DFT results

According to HSE, ordered GaSb$_{0.125}$As$_{0.875}$ (R3m, No. 160) has a theoretical band gap with SOC of 0.18 eV.
At the r2SCAN+U level, the (-111) surface of Ti$_{3}$O$_{4}$ (P-1, No. 2) (on: cation) (remark: with the H2O split) shows a H$_{2}$O adsorption energy at a metal or metalloid cation site of -1.16 eV and a CO adsorption energy minus H$_{2}$O adsorption energy on a metal/metalloid cation of 0.03 eV.
According to r²SCAN, the (110) surface of C15 ScAl2 (Fd-3m) has a work function of 4.16 eV.
At the r²SCAN level, HfTaCo$_{5}$Ni (Immm, No. 71) shows a K$_{0}$ of 218 GPa.
According to r²SCAN, the (310) surface of FeCoAl$_{2}$ (I4/mmm, No. 139) has a surface energy σ of 2.52 J/m^2.
According to an independent-particle absorption spectrum (r2SCAN+U, shifted to HSE06's gap), CoZr$_{4}$(AsO$_{4}$)$_{6}$ (R-3, No. 148) (gap: HSE06, wavelength: 589, thickness: 500) has a theoretical absorption onset relative to the band gap of 0.89 eV, an optical constant n at 589 nm of 1.75 and a 589 nm birefringence of 0.003.
According to r2SCAN+rVV10, LuCdAsSe (Pnma) has a mean atomic volume of 24.4 A^3/atom.
At the r²SCAN level, TaIr$_{7}$ (P4/mmm, No. 123) shows a K$_{0}$ of 360 GPa.
At the HSEsol level, Ca$_{6}$N$_{2}$Te$_{3}$ (R-3c, No. 167) shows a magnetic moment of 0.00 μB per atom.
At the r²SCAN level, CeCo2P2 (P4/nmm, No. 129) shows a shear modulus of 97 GPa and an elastic modulus of 243 GPa.
According to r²SCAN, calcite-type CrBO$_{3}$ has a mean atomic volume of 8.6 A^3/atom. Measurements on CrBO3 (R-3c) find a volume of 8.59 Å³/atom (diffraction).
According to r²SCAN, LiGdCl$_{4}$ (I4$_{1}$/a, No. 88) has a mean atomic volume of 23.0 A^3/atom. Measurements on it find a volume of 22.91 Å³/atom (diffraction).